Computed values

In3GaTe2SeS in Cm | rVV10 | V/N 32.4 A^3/atom
Al2AsSb in P-4m2, -2.4% biaxial strain in the (001) plane | PET-OMAD-S (machine-learned potential) | strain energy per atom 8.064 meV per atom | ⟨σ_∥⟩ (tension positive) -2.121 GPa
YRuO3 in Pnma | MS-PBEl | N(E) within ~0.4 eV of E_F 0.426 states/eV per atom | spin polarisation of the electronic states near the Fermi level -52.36 % | largest single-site spin moment (m_max) 0.761 Bohr magnetons [observed: ordered moment = 0.33 μB (for Ru, 1.7 K, neutron powder diffraction)]
Fe3Ge in Fm-3m, +2.4% uniaxial strain along [111] | r2SCAN meta-GGA | length of lattice vector a 5.777 angstrom | density ρ 8.279 g cm⁻³ | avg. NN distance r_NN 2.484 angstrom | shortest center-to-vertex distance in the Fe coordination polyhedron 2.484 angstrom | distance from iron to the furthest atom in its first coordination sphere 2.554 angstrom | average lateral strain -0.571 % [observed: Fe3Ge (Fm-3m): a = 5.77 Å (nanostructure, HAADF-STEM)]
digallium pentatelluride (Ga2Te5) in I4/m, (001) in-plane biaxial strain of +2.4% | r2SCAN meta-GGA | strain energy per atom 3.326 meV per atom | ⟨σ_∥⟩ (tension positive) 0.691 GPa
MgGaTlSe2Te2 in C2, +1.5% shear strain between [001] and [010] | r2SCAN meta-GGA | minimum optical phonon frequency ω_min at the Γ point (imaginary modes negative) 50.66 cm^-1
Y2HfN3 in I4/mmm | rMS-RPBEl | calculated VBM–CBM gap 0.00 eV
HgZnTe2 in I-42d, 4.5 GPa | HSE06 hybrid DFT | calculated VBM–CBM gap 1.28 eV
Li5PS in P4/mmm, +1.6% uniaxial strain along [001], other dimensions held | DSH | calculated VBM–CBM gap 2.51 eV
ZnInAsSe in R3m, (0001) in-plane biaxial strain of +0.5% | MACE-MPA-0 (machine-learned potential) | strain energy per atom 0.446 meV per atom | ⟨σ_∥⟩ (tension positive) 0.529 GPa
Mg3Hg2ZnS6 in P3m1 | optB88-vdW | electron band mass 0.14 m_0
InBi5S2Se2Te5 in Cm | r²SCAN+D3(BJ) | density ρ 7.046 g cm⁻³ | avg. NN distance r_NN 2.872 angstrom | length of lattice vector a 21.80 angstrom | b-axis length 4.231 angstrom | c-axis length 10.65 angstrom | lattice angle β of the conventional cell 104.4 degrees
TeSe2 in R-3m, +0.5% uniaxial strain parallel to [1-100] | rev-vdW-DF2 (remark: without LO-TO splitting) | highest-frequency Γ mode without LO–TO splitting 209 cm^-1
Ca2CN2O in R-3m | r²SCAN50 | calculated VBM–CBM gap 8.12 eV
InAl7N5AsP2 in Pm | r2SCAN meta-GGA | shortest center-to-vertex distance in the P coordination polyhedron 2.231 angstrom | distance from phosphorus to the furthest atom in its first coordination sphere 2.401 angstrom
Hf3TiC4 in I4/mmm | DFT (PBEsol) | bulk resistivity at room temperature 16.9 μΩ cm
PbSnTe2 in R3m, -1.2% uniaxial strain parallel to [1-100] | HISS | calculated VBM–CBM gap 0.63 eV
TiAuGa in F-43m, constrained to the HfAuGa lattice | HSEsol | calculated VBM–CBM gap 0.86 eV
Sb4SSe3Te2 in R3m | PBEsol+D3(BJ) (remark: doubtful: it includes the strain energy of another functional's geometry) | formation energy per atom -0.19 eV per atom
V5TaIr2 in P-4m2 | DFT (PBEsol) | N(E) within ~0.2 eV of E_F 0.675 states/eV per atom | modulus of rigidity (Hill average) 127.9 GPa | VRH Young's modulus 329.1 GPa | single-crystal elastic constant C11 488.2 GPa | single-crystal elastic constant C12 144.2 GPa | single-crystal elastic constant C13 145.1 GPa
LiSnGaF6 in P312 | DFT (PBEsol) | bulk modulus 63 GPa
ScCuAl2 in P4/mmm | PET-OMat-S (machine-learned potential) | V/N 16.4 A^3/atom
Ag2HgBr2I2 in P1, (010) in-plane biaxial strain of +1.5% | r2SCAN meta-GGA | distance from silver to the furthest atom in its first coordination sphere 2.844 angstrom | strain component in the direction normal to (010) -2.016 %
GeSi2 in P-3m1, (0001) in-plane biaxial strain of +1% | evGW@r²SCAN | calculated minimum vertical band gap 1.793 eV
2H β-gallium selenide | r²SCAN+D3(BJ) (remark: without LO-TO splitting) | highest-frequency Γ mode without LO–TO splitting 310 cm^-1 [observed: highest zone-centre phonon = 306.4 cm⁻¹ (hexagonal layered (beta), single crystal, Raman scattering)]
Ca2PbS3 in P-3m1 | DFT (PBEsol) | density ρ 4.495 g cm⁻³ | avg. NN distance r_NN 2.846 angstrom | length of lattice vector a 4.040 angstrom | c-axis length 10.02 angstrom | average of the 6 shortest interatomic distances from the Pb site 2.952 angstrom
BaIrCl6 in R-3m | r²SCAN+SOC | magnetization M 0.09 μ_B/atom
Ba2Ca2Au4As3P in Cm, 1 GPa | PET-MAD-S 1.6 (machine-learned potential) | minimum optical phonon frequency ω_min at the Γ point (imaginary modes negative) 45.74 cm^-1
TiV2C2 in R-3m | r2SCAN meta-GGA | length of lattice vector a 2.957 angstrom | c-axis length 20.93 angstrom | density ρ 5.461 g cm⁻³ | avg. NN distance r_NN 2.036 angstrom
CsLiTeCl6 in P312, 8 GPa | r²SCAN+D4 | calculated minimum vertical band gap 2.500 eV
Mg2SiTe4 in I-42m | DFT (PBEsol) | V/N 33.5 A^3/atom
Rh4Sn3Pb5 in P-43m | DFT (PBEsol) | V/N 22.7 A^3/atom